DFT results

Task: estimate the GGA-PBE result for Mg₂Cd₂SSeTe₂ (space group Pmm2, #25) (biaxially strained by -1% in the (001) plane).
Answer: electron effective mass 0.14 electron masses

Task: estimate the GGA-PBEsol result for half-Heusler TaFeSb (biaxially strained by +1% in the (001) plane).
Answer: density 11.51 g/cm³, mean distance to the nearest neighbour 2.561 Å, shortest distance from Ta to its first shell of neighbours 2.561 Å, longest distance from Ta to its first shell of neighbours 2.561 Å and strain normal to the (001) plane -0.603 %

Task: estimate the PET-OMat-S (machine-learned potential) result for MnZnPI (space group Cm) (+2.25% biaxial strain in the (010) plane, other dimensions held) (remark: doubtful).
Answer: energy relative to the unstrained cell 5.318 meV/atom and mean in-plane stress, positive in tension 1.325 GPa

Q: What does PET-MAD-S 1.6 (machine-learned potential) give for In₄Sb₃I₃ (space group P2/m, #10) (biaxially strained by -2.25% in the (001) plane)?
A: The energy relative to the unstrained cell is 5.389 meV/atom and the mean in-plane stress, positive in tension is -1.130 GPa.

Task: estimate the LDA result for Co₃NiGe₄ (space group R3, #146) (biaxially strained by -0.8% in the (0001) plane).
Answer: energy relative to the unstrained cell 1.521 meV/atom and mean in-plane stress, positive in tension -2.683 GPa

Q: What does GGA-PBE give for BaMnO3 (space group P63mc) (spins ferromagnetic)?
A: The magnetic moment is 0.60 μB per atom.

Task: estimate the r²SCAN result for a two-dimensional (2D) nanosheet of TaSnTe₄.
Answer: work function 5.09 eV

Task: estimate the HSE result for Pb2SnZrO6 (space group P4/mmm).
Answer: calculated smallest direct gap 3.620 eV

Task: estimate the CHGNet 0.3.0+D3(BJ) (machine-learned potential) result for W₃MoS₈ (space group P-6m2, #187) (biaxially strained by -1.5% in the (0001) plane).
Answer: volume 17.4 Å³ per atom

Q: What does AM05 give for Co3NiSi4 (space group R3) (+1.2% uniaxial strain along [0001])?
A: The volume is 10.7 Å³ per atom.

Task: estimate the r²SCAN+rVV10 result for cubic perovskite cesium calcium chloride (space group Pm-3m, #221) (biaxially strained by +3% in the (110) plane).
Answer: energy relative to the unstrained cell 8.905 meV/atom and mean in-plane stress, positive in tension 1.468 GPa

Q: What does LDA give for NaAu₂Cu₂P₄ (space group P-3m1, #164)?
A: The volume is 18.3 Å³ per atom.

Task: estimate the PBE+D3(BJ) result for wurtzite CuCl (space group P63mc) (+2% uniaxial strain along [1-100], other dimensions held) (remark: without LO-TO splitting).
Answer: highest zone-center phonon 259 cm⁻¹
In experiments on unstrained CuCl (F-43m), the highest zone-centre phonon is 173 cm⁻¹ (single crystal, 80 K, Raman).

Task: estimate the GGA-PBEsol result for cubic ZrO2 (space group Fm-3m).
Answer: static dielectric constant 40.3
In experiments on it, the static permittivity is 27.2 (cubic).

Task: estimate the r²SCAN+D3(BJ) result for PAsO₄ (space group Pnma, #62).
Answer: electron effective mass 1.18 electron masses

Q: What does PET-OMAD-S (machine-learned potential) give for Cu2SeTe (space group P-6m2) (-0.8% uniaxial strain along [0001]) (remark: without LO-TO splitting)?
A: The highest zone-center phonon is 190 cm⁻¹.

Q: What does GGA-PBEsol give for platinum ditelluride (space group P-3m1, #164) ((10-10) in-plane biaxial strain of -1.5%, no out-of-plane cell relaxation)?
A: The density of states within about 0.2 eV of the Fermi level is 0.398 states/eV per atom, the mean Fermi velocity is 5.763 10⁵ m/s, the energy relative to the unstrained cell is 5.372 meV/atom and the mean in-plane stress, positive in tension is -2.415 GPa.

Q: What does GGA-PBEsol give for LaNbO4 (space group P-4m2) (on the lattice of YNbO4) (remark: doubtful)?
A: The hole mass (harmonic mean over directions) is 1.144 m_e.

Task: estimate the vdW-DF-cx result for PbSiCSn (space group Pmm2, #25).
Answer: density of states within about 0.2 eV of the Fermi level 0.286 states/eV per atom and mean Fermi velocity 8.693 10⁵ m/s

Q: What does GFN1-xTB (tight binding) give for PbSi₅C₆ (space group P3m1, #156)?
A: The bulk modulus is 184 GPa.

Task: estimate the MEAM (force field) result for MnCoNi₂ (space group Pmmm, #47) (biaxially strained by +1% in the (010) plane).
Answer: volume 11.4 Å³ per atom

Task: estimate the GGA-PBEsol result for TlAuNSb (space group R3m) (at 3 GPa).
Answer: density 10.72 g/cm³, mean distance to the nearest neighbour 2.308 Å and mean distance from the Sb site to its first shell of neighbours 2.704 Å

Task: estimate the GGA-PBE result for TaGe (space group P6₃/mmc, #194).
Answer: density of states within about 0.2 eV of the Fermi level 0.838 states/eV per atom and mean Fermi velocity 4.096 10⁵ m/s

Task: estimate the r²SCAN+rVV10 result for a two-dimensional (2D) nanosheet of VSeTe.
Answer: electron effective mass 0.79 electron masses